First-principles data

According to vdW-DF3-opt2, the (10-10) surface of Hf2NbC3 in P-3m1 (11.1 Å film) (remark: doubtful: it includes the strain energy of another functional's geometry) has a surface energy of 3.84 J m⁻². According to r²SCAN, a Mn atom occupying a Cr lattice site in tetragonal Cr1 Mo1 Nb6 in I4/mmm, no. 139 (sublattice concentration 1/4) has a lattice parameter a of 4.537 angstrom, a c lattice constant of 13.07 angstrom, a doped-site bond distance d_avg, averaged over the 8 nearest neighbours of 2.740 angstrom and a ΔV/V (per-atom volumes) of -0.187 %. Measurements on HfO2 (P21/c) find a volume of 11.53 Å³/atom (diffraction). At the PET-OMAD-S+D3(BJ) (machine-learned potential) level, ferroelectric orthorhombic hafnium oxide shows a mean atomic volume of 10.8 Å^3/atom. At the AM05 level, a Cu atom occupying a Pb lattice site (site 2 of 3) in trigonal Pb6 S1 Te5 in P-3m1, no. 164 (sublattice concentration 1/24) shows a calculated widest band gap in the vicinity of the Fermi level of 0.634 eV and a calculated HOMO-LUMO energy gap ΔE_HL of 0.000 eV. At the GGA-PBEsol level, an Al atom occupying a Ga lattice site in cubic Co1 Ga1 Hf1 Ni1 in F-43m, no. 216 (sublattice concentration 1/8) (remark: doubtful) shows a spin polarization near E_F of -1.26 %. According to LDA, a neutral Sc-on-Y antisite (site 3 of 4) in monoclinic Sc1 Se7 Y4 in Cm, no. 8 (cell size N_atoms = 36) has a DOS near E_F (about ±0.4 eV) of 0.272 states/eV per atom. At the HSE level, the (10-11) face of rhombohedral Al1 Ga2 La4 in R-3m, no. 166 (8.8 Å thick) (remark: doubtful: it includes the strain energy of another functional's geometry) shows a surface energy of 0.85 J m⁻². According to r²SCAN, Sc9HfAl2 in P4/mmm has a DOS near E_F (about ±0.4 eV) of 1.233 states/eV per atom. As measured, In1 Pd2 (Pnma) has a formation enthalpy of -181.2 kJ/mol (powder, 320 K, liquid-tin solution calorimetry). At the GGA-PBEsol level, monoclinic In1 Pd2 in C2/m, no. 12 shows an enthalpy of formation of -0.53 eV atom⁻¹. At the MS-PBEl level, the (001) surface of Li2SnF6 in P42/mnm (13.8 Å film) shows a calculated energy band gap of 6.06 eV. At the GGA-PBEsol level, a Mn atom occupying a Mg lattice site in monoclinic Ba1 Mg1 Sr2 in C2/m, no. 12 (sublattice concentration 1/8) shows a lattice parameter a of 8.356 angstrom, a b-axis length of 8.361 angstrom, a c lattice constant of 11.13 angstrom, a doped-site bond distance d_avg, averaged over the 8 nearest neighbours of 3.514 angstrom and a ΔV/V (per-atom volumes) of -1.298 %. According to HSE12s, the (010) face of monoclinic Ca1 Cu1 Te3 Y1 in P2_1/m, no. 11 (4.2 Å thick) has an E_vac − E_VBM of 5.55 eV. Experiment gives bulk Al (Fm-3m) a band gap of 0 eV (a metal, no gap). At the r²SCAN level, the (110) surface of Al in I4/mmm (16.0 Å film) shows a calculated energy band gap of 0.00 eV. According to r²SCAN, the (001) surface of PdAu2Cu2Zn2 in C2/m (12.5 Å film) has a mean nearest-neighbour (NN) spacing of 2.638 angstrom, a film thickness t from the outermost nuclear positions of 11.45 angstrom and a shortest interatomic contact of 2.617 angstrom. According to GGA-PBEsol, the (11-20) surface of Ga5PAs3Sb in R3m (6.1 Å film) (remark: doubtful: the gap is so narrow that the bands may be crossed or inverted) has a calculated energy band gap of 0.14 eV. According to HSE, an In atom occupying a Ge lattice site (next to 1 Ge and 4 Rh) in orthorhombic Ge4 Ir1 Rh3 Y2 in C222, no. 21 (sublattice concentration 1/12) has a DOS near E_F (about ±0.4 eV) of 0.302 states/eV per atom. At the WC level, the (11-20) face of trigonal Ga1 In2 P1 Sb2 in P3m1, no. 156 (4.4 Å thick) shows an E_vac − E_VBM of 4.96 eV. Measurements on Li2O (Fm-3m) find a band gap of 8.0 eV (single crystal). According to LAK, orthorhombic lithium oxide (Li2O) in Pnma, no. 62 has a calculated widest band gap in the vicinity of the Fermi level of 6.840 eV and a calculated HOMO-LUMO energy gap ΔE_HL of 6.840 eV. According to HSE, a Ti atom occupying a vanadium lattice site (site 1 of 2) in orthorhombic barium metavanadate (BaV2O6) in C222, no. 21 (sublattice concentration 1/6) has a calculated widest band gap in the vicinity of the Fermi level of 2.461 eV, a calculated HOMO-LUMO energy gap ΔE_HL of 2.461 eV, a total spin moment m_s of the cell of 1 μB and a largest atomic spin magnetic moment of 0.494 μB. According to LDA, a neutral Li-site vacancy in hexagonal Ba1 Li1 Sb1 in P6_3/mmc, no. 194 (24-site supercell, all Δμ = 0 relative to the elemental phases) (remark: doubtful: it includes the strain energy of another functional's geometry) has a defect formation energy of 1.58 eV. According to PBEsol+DMFT, orthorhombic Co1 Cu1 Mn2 Zn4 in Pmmm, no. 47 has a largest persistent d-electron local moment in the paramagnet of 3.133 μB and a maximum short-time (τ = 0) d-shell moment of 3.333 μB. According to GGA-PBEsol, a Ga atom occupying a Ge lattice site in tetragonal Cu6 Ge2 Y1 in P4/mmm, no. 123 (sublattice concentration 1/8) has a ΔE_sub of 0.06 eV. According to r²SCAN, a neutral As-site vacancy (site 1 of 3) in tetragonal As4 Ca2 Cu1 Pt3 in P-4m2, no. 115 (cell size N_atoms = 30) has an average outward displacement of the defect's nearest neighbors of 0.037 angstrom and a largest displacement of a host atom of 0.180 angstrom. According to HSE03, cubic Ag1 Al1 in Pm-3m, no. 221 has a calculated energy band gap of 0.00 eV. According to AM05, a neutral Sb-site vacancy (site 4 of 4) in triclinic ordered In0.625Ga0.375As0.5Sb0.5 in P1, no. 1 (32-site supercell, all Δμ = 0 relative to the elemental phases) (remark: doubtful: it includes the strain energy of another functional's geometry) has a defect formation energy of 1.93 eV. At the GGA-PBEsol level, K2Ag2ZrTe4 in C222 shows a hole eff. mass (directional harmonic avg.) of 0.569 m₀, a Hill shear modulus of 9.24 GPa, an E_Hill of 24.46 GPa, an isotropic Poisson ratio (VRH) of 0.323, a polycrystalline longitudinal sound velocity of 2.626 km/s and a polycrystalline shear wave velocity of 1.341 km/s. At the HSE03 level, the (100) face of orthorhombic ordered Hg0.2Zn0.8Te in Imm2, no. 44 (8.7 Å thick) shows an E_vac − E_VBM of 5.58 eV. According to r²SCAN, Hf substituting for Sc in ScGeTaO6 in P42nm (1 in 4) (remark: doubtful) has a ΔE_sub of 0.95 eV. According to BEEF-vdW, a 2D sheet of monoclinic Te3 V2 in C2/m, no. 12 (1-layer slab) has a DOS near E_F (about ±0.2 eV) of 0.572 states/eV per atom. According to r²SCAN, the (10-10) face of hexagonal As1 Pd1 Rh1 in P-62m, no. 189 (5.6 Å thick) has a DOS near E_F (about ±0.2 eV) of 0.400 states/eV per atom. At the PBEsol+DMFT level, L12 Pd3Sn shows a largest persistent d-electron local moment in the paramagnet of 0.000 μB and a maximum short-time (τ = 0) d-shell moment of 0.673 μB. According to WC, the neutral Te self-interstitial in trigonal Pb2 Se1 Sn1 Te2 in P3m1, no. 156 (24-site supercell, all Δμ = 0 relative to the elemental phases) (remark: doubtful: it includes the strain energy of another functional's geometry) has a defect formation energy of 1.99 eV.